First-principles data

When AgI (F-43m) is measured, the static permittivity is 10 (sphalerite). PBE gives zincblende silver(I) iodide a static εr of 7.5.

CAM-B3LYP predicts that monazite-type strontium selenate (structure from r2SCAN relaxation) has a calculated band gap of 9.16 eV.

revPBE+D3 predicts that half-Heusler LaPdBi has a bulk modulus B of 80 GPa.

As measured, VMoO5 (P4/n) has a = 6.608, c = 4.265 Å. vdW-DF2 gives tetragonal VMoO5 (vanadyl molybdate) [P4/n] a cell length a of 6.751 Å and a c-axis length of 4.531 Å.

When SrAuSi3 (I4mm) is measured, the Debye temperature is 410 K (BaNiSn3 type, polycrystal, calorimetric, specific heat). r2SCAN+D3 predicts that tetragonal SrAuSi3 [I4mm] has a longitudinal elastic wave velocity of 4.98 km/s, a transverse sound velocity vt of 2.75 km/s and a Debye temperature (ΘD) of 340 K.

Measurements on Ca2Fe2O5 (Pnma) find a formation enthalpy of -2130.1 kJ/mol (298 K). revTPSS predicts that Ca2Fe2O5 [Pnma] has an E_f of -2.10 eV atom⁻¹.

PBEsol gives zincospiroffite (Zn2Te3O8) a calculated minimum direct energy gap of 3.28 eV.

In the lab, CuInS2 (I-42d) shows a volume of 21.04 Å³/atom (diffraction). RPBE predicts that chalcopyrite CuInS2 [I-42d] has a cell volume per atom of 22.7 Å^3/atom.

optB88-vdW predicts that AsSeI [P21/c] has a cell length a of 9.061 Å, a lattice parameter b of 4.002 Å, a c-axis length of 13.397 Å and a β of 131.07 degrees.

Experimentally, BaS (Fm-3m) has a = 6.387 Å (rocksalt, literature experiment). MS2 gives rock-salt BaS [Fm-3m] a cell length a of 6.404 Å.

Experimentally, NiS (R3m) has a = 9.61, c = 3.14 Å (millerite). r2SCAN predicts that millerite (nickel monosulfide) has a cell length a of 9.562 Å and a c-axis length of 3.153 Å.

optB86b-vdW gives zincblende beryllium sulphide [F-43m] a cell volume per atom of 14.4 Å^3/atom.

BLYP predicts that cubic gadolinium(III) oxide has a net magnetization of 0.00 μ_B/atom.

revPBE predicts that α-iron tetraphosphide has a cell length a of 4.643 Å, a lattice parameter b of 13.757 Å, a c-axis length of 7.056 Å and a β of 101.48 degrees.

Measurements on LuAg2 (I4/mmm) find a = 3.628, c = 9.113 Å (MoSi2 type). HSE06+D3 predicts that LuAg2 [I4/mmm] has a cell length a of 3.576 Å and a c-axis length of 9.063 Å.

Experiment gives CaS (Fm-3m) a band gap of 4.41 eV. vdW-DF2 predicts that B1 calcium sulphide has a calculated band gap of 2.53 eV.

Experiment gives CaSe (Fm-3m) a bulk modulus of 52 GPa (298 K, isothermal). optB86b-vdW gives B1 calcium selenide a bulk modulus B of 52 GPa.

Experiment gives FeSe2 (Pnnm) a Debye temperature of 366 K (calorimetric, low-temperature limit). PBEsol gives marcasite-type FeSe2 [Pnnm] a longitudinal elastic wave velocity of 6.09 km/s, a transverse sound velocity vt of 3.73 km/s and a Debye temperature (ΘD) of 484 K.

Measurements on NdB6 (Pm-3m) find a = 4.11 Å (CaB6 type (D21)). RPBE gives cubic NdB6 (neodymium hexaboride) [Pm-3m] a cell length a of 4.162 Å.

PBE0 gives tetragonal EuPd2Si2 [I4/mmm] a cell volume per atom of 18.0 Å^3/atom.

In the lab, Na (Im-3m) shows a C44 of 4.2 GPa (cubic, single crystal, 298 K, adiabatic). r2SCAN+D3 predicts that Na [Im-3m] has a C33 of 9.4 GPa, a C44 of 6.8 GPa and a C66 of 6.8 GPa.

revPBE+D3 gives filled skutterudite EuOs4Sb12 a cell volume per atom of 23.5 Å^3/atom.

r2SCANh gives monoclinic TlAsSe2 [P21/c] a calculated band gap of 1.75 eV.

Measurements on Ca5(BO3)3F (Cm) find a = 8.129, b = 16.051, c = 3.539 Å (diffraction structure determination, on the paper's own axes). vdW-DF-cx predicts that monoclinic Ca5(BO3)3F [Cm] has a cell length a of 8.116 Å, a lattice parameter b of 16.042 Å, a c-axis length of 3.520 Å and a β of 100.61 degrees.

As measured, LiB3O5 (Pna21) has a formation enthalpy of -1113.7 kcal/mol for Li2B6O10 (polycrystal, 298 K, solution calorimetry). HSE06 predicts that LBO (LiB3O5) [Pna21] has an E_f of -2.52 eV atom⁻¹.

MS2 gives zircon-type cerium orthovanadate a polycrystalline shear modulus G of 38.1 GPa, an orientation-averaged Young's modulus of 102 GPa, a polycrystalline Poisson's ratio ν of 0.343, a C11 of 195 GPa, a C12 of 33.2 GPa and a C13 of 70.8 GPa.

B3LYP gives perovskite YTiO3 [Pnma] a polycrystalline shear modulus G of 65.1 GPa, an orientation-averaged Young's modulus of 173 GPa, a polycrystalline Poisson's ratio ν of 0.331, a C11 of 295 GPa, a C12 of 154 GPa and a C13 of 146 GPa.

PBE predicts that hexagonal In2BP3O12 [P63/m] has an E_f of -2.09 eV atom⁻¹.

optB86b-vdW predicts that layered perovskite distrontium ruthenate has a spin moment per Ru atom of 0.00 μB.

rev-vdW-DF2 predicts that KPb2Cl5 [P21/c] (remark: it relaxed far from the starting structure) has a C33 of 38.3 GPa, a C44 of 12.8 GPa and a C66 of 16.1 GPa.

PBE+D3 predicts that spinel iron orthogermanate (remark: D3 may have made this false) has an E_f of -1.27 eV atom⁻¹.

vdW-DF2 gives smithsonite (zinc carbonate) a C33 of 136 GPa, a C44 of 34.1 GPa and a C66 of 56.4 GPa.